rhombohedral Cu1 Li1 O6 Pt2 [R32, no. 155]; AM05; density of states within about 0.2 eV of the Fermi level 0.796 states/eV per atom; largest spin moment on one atom 0.000 μB
rhombohedral Na1 S2 Sm1 [R-3m, no. 166]; r²SCAN; density of states within about 0.2 eV of the Fermi level 0.355 states/eV per atom; mean Fermi velocity 1.111 10⁵ m/s; spin polarisation near the Fermi level 100 %; largest spin moment on one atom 4.938 μB
Ag2Hg [P63/mmc]; PBE; density of states within about 0.2 eV of the Fermi level 0.311 states/eV per atom; energy relative to the P6/mmm structure -30.23 meV/atom
Sn2GeSi [Pmm2], +0.75% biaxial strain in the (100) plane; revPBE+D3(BJ); density of states within about 0.2 eV of the Fermi level 0.054 states/eV per atom
BaSrCu2O4 [Amm2], -1.6% uniaxial strain along [100]; PBE; density of states within about 0.2 eV of the Fermi level 0.182 states/eV per atom; energy relative to the unstrained cell 2.181 meV/atom; uniaxial stress, positive in tension -2.261 GPa
C15 SrPd2; WC+U; density of states within about 0.2 eV of the Fermi level 0.469 states/eV per atom
AlCu [P-6m2], -1% uniaxial strain along [1-100]; PBEsol; density of states within about 0.2 eV of the Fermi level 0.242 states/eV per atom; mean Fermi velocity 8.226 10⁵ m/s; energy relative to the unstrained cell 0.149 meV/atom; uniaxial stress, positive in tension -0.799 GPa
GeSiCSn [P3m1]; r²SCAN; density of states within about 0.2 eV of the Fermi level 0.036 states/eV per atom
WTaSe3Te [P3m1]; PBE+D3(BJ); density of states within about 0.2 eV of the Fermi level 0.467 states/eV per atom
tetragonal Gd1 S1 Se1 [P4/nmm, no. 129], +3.38% shear deformation between [100] and [001]; PBE (remark: doubtful); density of states within about 0.2 eV of the Fermi level 0.349 states/eV per atom; spin polarisation near the Fermi level -50.42 %
monoclinic Hf1 N2 Zr1 [C2/m, no. 12], (010)-plane biaxial strain: +2.4%; LDA; density of states within about 0.2 eV of the Fermi level 0.313 states/eV per atom
rhombohedral Al2 C3 Zr5 [R-3m, no. 166], lattice fixed to that of Ti5Al2C3; PBE (remark: doubtful); density of states within about 0.2 eV of the Fermi level 0.551 states/eV per atom
trigonal Al1 As1 In1 Sb1 [P3m1, no. 156]; PBEsol+D3 (remark: doubtful); density of states within about 0.2 eV of the Fermi level 0.036 states/eV per atom
rhombohedral La1 Pt2 Si1 [R-3m, no. 166], lattice fixed to that of LaNi2Si; SCAN; density of states within about 0.2 eV of the Fermi level 0.433 states/eV per atom; mean Fermi velocity 6.778 10⁵ m/s
AgFeO2 [R-3m], +1.5% uniaxial strain along [1-100]; PBEsol; density of states within about 0.2 eV of the Fermi level 0.822 states/eV per atom; mean Fermi velocity 1.235 10⁵ m/s; spin polarisation near the Fermi level -89.36 %; largest spin moment on one atom 1.042 μB; energy relative to the unstrained cell 0.405 meV/atom; uniaxial stress, positive in tension 1.472 GPa
L12 Ni3Fe [Pm-3m, no. 221]; PBEsol; density of states within about 0.2 eV of the Fermi level 0.757 states/eV per atom; mean Fermi velocity 2.875 10⁵ m/s; spin polarisation near the Fermi level -58.88 %; largest spin moment on one atom 2.828 μB; energy relative to the R-3m structure -73.36 meV/atom; vs experiment: ordered moment 2.97 μB (for Fe, neutron diffraction)